{"formula": "33R-SiC", "sg": "R3m", "case": "-1.5% biaxial strain in the (0001) plane", "xc": "r2SCAN", "static dielectric constant": 9.8, "measured": "unstrained SiC (α, P63mc): static permittivity = 9.8 (hexagonal, polytype uncertain)"}
{"formula": "α-V2Zn2O7", "xc": "r2SCAN", "static dielectric constant": 9.4, "measured": "static permittivity = 9.67 (polycrystal, microwave dielectric measurement)"}
{"formula": "Ba2Zn3CdO6", "sg": "C2", "xc": "PBEsol", "remark": "doubtful", "static dielectric constant": 31.9}
{"formula": "rhombohedral AlIn2Y2N5", "sg": "R-3m", "case": "+1.5% shear strain between [0001] and [11-20]", "xc": "PBEsol", "static dielectric constant": 37.6}